Simulation summary

MS2 predicts that c-hafnium dioxide (remark: doubtful: it includes the strain energy of another functional's geometry) has an enthalpy of formation of -3.64 eV per atom. As measured, HfO2 (monoclinic, P21/c) has a formation enthalpy of -3.9547 eV/atom (298 K).

GFN1-xTB (tight binding) predicts that HfZr3S8 [I-42m] has a computed direct band gap of 0.703 eV.

PBE gives hafnium orthosilicate [F-43m, cubic] (under biaxial strain of +2% in the (001) plane) an atomic volume of 23.5 Å3/atom. Experimentally, unstrained HfSiO4 (I41/amd) has a volume of 10.73 Å³/atom (diffraction).

PBEsol gives PbCdSe2 [P4/mmm, tetragonal] (under 1.5 GPa pressure) a computed energy band gap of 0.00 eV.

PBEsol gives TiCoPtCu [Pmmm, orthorhombic] (lattice fixed to that of TiCoPtAl) (remark: doubtful) a N(E) within ~0.2 eV of EF of 0.212 states/eV per atom.

PBEsol predicts that bcc iron (under biaxial strain of +3% in the (111) plane) has a net spin moment of 2.20 Bohr magnetons per atom. Experiment gives unstrained Fe (Im-3m) a saturation moment per atom of 2.216 μB (near 0 K).

PBEsol gives CoCuSi4 [R-3m] (at 4 GPa) a computed energy band gap of 0.00 eV.

PBE predicts that Cu5CoSn2 [Pmm2, orthorhombic] (under 10 GPa pressure) has an atomic volume of 13.2 Å3/atom.

PET-OMat-S (machine-learned potential) gives FePt2Ni3 [P4/mmm, tetragonal] (under biaxial strain of -2% in the (001) plane) an atomic volume of 12.5 Å3/atom.

optB88-vdW predicts that Al3B5N8 [Imm2] has an enthalpy of formation of -1.09 eV per atom.

PET-OMat-S (machine-learned potential) predicts that TiMo2CrB4 [Amm2, orthorhombic] (under biaxial strain of -2% in the (100) plane) has a total energy per atom referenced to zero strain of 13.95 meV per atom and an average of the two in-plane principal stresses (tension taken as positive) of -11.85 GPa.

RPBE predicts that WZ aluminum arsenide has a static relative permittivity of 11.4. Experimentally, AlAs (zincblende, F-43m) has a static permittivity of 10.06.

PBE predicts that half-Heusler TiNiSi (under biaxial strain of -2.4% in the (110) plane) (remark: without LO-TO splitting) has a top zone-centre optical mode of 364 cm^-1.

PBEsol predicts that CaZnO2 [P3m1, trigonal] has an atomic volume of 11.5 Å3/atom.

PBEsol gives PtS [P42/mmc] (+2% biaxial strain in the (001) plane) a (001) out-of-plane strain of -1.659 %.

PBEsol predicts that alpha-Ti [P63/mmc] (+2.25% uniaxial strain along [0001]) has an atomic volume of 16.9 Å3/atom. Experiment gives unstrained Ti (P63/mmc) a volume of 17.64 Å³/atom (diffraction).

r2SCAN gives zirconium orthosilicate [I41/amd, tetragonal] an atomic volume of 11.0 Å3/atom. Experiment gives it a volume of 10.94 Å³/atom (diffraction).

PET-OMat-S (machine-learned potential) predicts that ordered Hf0.5Zr0.5O2 [P-4m2, tetragonal] has an atomic volume of 11.4 Å3/atom.

r2SCAN+rVV10 predicts that Sb2Te2S [R3m, rhombohedral] has a conduction-band effective mass of 0.17 m0.

LDA gives Al3As2Sb [Imm2, orthorhombic] ([100] axis strained uniaxially by +0.8%) an atomic volume of 24.3 Å3/atom.

HSE06@PBE predicts that aluminium tantalate [C2/m, monoclinic] ([010] axis strained uniaxially by +3%) has a computed energy band gap of 5.87 eV.

PET-OMat-S (machine-learned potential) predicts that Cd3SnTe4 [R3m, rhombohedral] (lattice fixed to that of SnGe3Te4) (remark: without LO-TO splitting) has a top zone-centre optical mode of 100 cm^-1.

LDA predicts that Lu2O3 [P-3m1] has a wavenumber of the lowest-lying optical phonon at the Brillouin zone centre (negative if imaginary) of 110.5 cm^-1 and an ε∞ (isotropic average) of 4.397. In experiments on Lu2O3 (Ia-3), the electronic permittivity is 4.

PBEsol gives ordered In0.5Sc0.5N [P3m1, trigonal] (under 6 GPa pressure) a static relative permittivity of 12.7.

revPBE predicts that Ba2LaTaO6 [C2/m, monoclinic] (remark: doubtful) has a conduction-band effective mass of 0.81 m0.

PBEsol gives MnFeNi2 [I-4m2, tetragonal] ([100] axis strained uniaxially by -0.75%) (remark: not the ground state; doubtful: the cells may be in different spin or electronic states, so their differences needn't come from the stated change) a net spin moment of 1.76 Bohr magnetons per atom.

Stillinger-Weber (force field) gives Hg2ZnSTe2 [P3m1, trigonal] an atomic volume of 28.1 Å3/atom.

PBE gives B2 AlNi (under biaxial strain of +1.5% in the (111) plane) a N(E) within ~0.2 eV of EF of 0.433 states/eV per atom, an average Fermi velocity of 7.151 10⁵ m/s, a total energy per atom referenced to zero strain of 5.717 meV per atom and an average of the two in-plane principal stresses (tension taken as positive) of 5.030 GPa.

PBE predicts that ReMoO6 [Pmm2, orthorhombic] ([010] axis strained uniaxially by -3%) has a N(E) within ~0.2 eV of EF of 0.153 states/eV per atom.

MACE-MPA-0 (machine-learned potential) gives ScAlN2 [P4/mmm] (-0.8% biaxial strain in the (110) plane) a total energy per atom referenced to zero strain of 1.737 meV per atom and an average of the two in-plane principal stresses (tension taken as positive) of -3.460 GPa.

LDA gives TaSnW2S8 [Pmm2, orthorhombic] an atomic volume of 18.4 Å3/atom.

r2SCAN predicts that calcite-type gallium borate has an a of 4.582 Å, a c of 14.21 Å, a mass density of 4.955 g/cm³ and an average nearest-neighbor distance of 1.502 Å. When GaBO3 (R-3c) is measured, a = 4.571, c = 14.192 Å (single crystal, 293 K, single-crystal X-ray diffraction).